AgGaSeTe in P3m1, -1.6% uniaxial strain along [0001]; PBEsol; electronic density of states near the Fermi level (within about 0.2 eV) 0.361 states/eV per atom; mean Fermi velocity ⟨vF⟩ 6.420 10⁵ m/s; uniaxial normal stress (compression negative) -1.078 GPa
monoclinic Co2 Ge1 Ni2 Si3 in Pm, #6; revPBE (remark: doubtful: it includes the strain energy of another functional's geometry); ΔEf -0.4 eV per atom
trigonal Br1 C2 Y3 in P-3m1, #164, -0.75% biaxial strain in the (0001) plane; LDA; lowest Γ-point phonon frequency excluding acoustic modes (imaginary reported as negative) -239.8 cm⁻¹
monoclinic ordered Ge0.25Si0.75O2 in C2, #5; LDA; calculated bandgap energy 4.7 eV
hexagonal As1 O7 Sb1 Si1 in P6_3, #173; HSE06@PBE; calculated bandgap energy 3.9 eV
orthorhombic strontium chloride in Pnnm, #58; HSE06; calculated bandgap energy 6.6 eV; vs experiment: SrCl2 (Fm-3m): band gap 7.5 eV
Ta3AlC2 MAX phase; r²SCAN; average volume per atom 13 A^3/atom; vs experiment: volume 13.32 Å³/atom (293 K, diffraction)
CoNiSi in Amm2; LDA; electronic density of states near the Fermi level (within about 0.2 eV) 0.927 states/eV per atom; spin polarization near the Fermi level -12.53 %; maximum local spin moment 0.345 μ_B
trigonal lead mercury selenide PbHgSe2 in P3m1, #156; PET-OMAD-S (machine-learned potential); average volume per atom 33 A^3/atom
GaAlAsSb in P3m1; PBEsol; lowest Γ-point phonon frequency excluding acoustic modes (imaginary reported as negative) 46.62 cm⁻¹
hexagonal calcium indium germanide CaInGe in P-62m, #189; LDA (remark: doubtful: it includes the strain energy of another functional's geometry); ΔEf -0.5 eV per atom
Sc2Ge2O5 in P-3m1; LDA (remark: doubtful); hole conductivity effective mass (directional harmonic mean) 1.850 mₑ
monoclinic scandium gallium aluminum nitride ScGaAl2N4 in Pm, #6; HSE06; calculated bandgap energy 4.4 eV
hexagonal sodium sulphide in P6_3/mmc, #194; PBE; average volume per atom 21 A^3/atom; vs experiment: Na2S (Fm-3m): volume 23.39 Å³/atom (diffraction)
SnSi5C6 in Cm; GFN1-xTB (tight binding); average volume per atom 12 A^3/atom
BiF3 in Pnma, -1.5% biaxial strain in the (001) plane; PET-OMAD-S (machine-learned potential); energy relative to the unstrained structure 2.263 meV per atom; half-trace of the in-plane stress tensor (compression negative) -1.735 GPa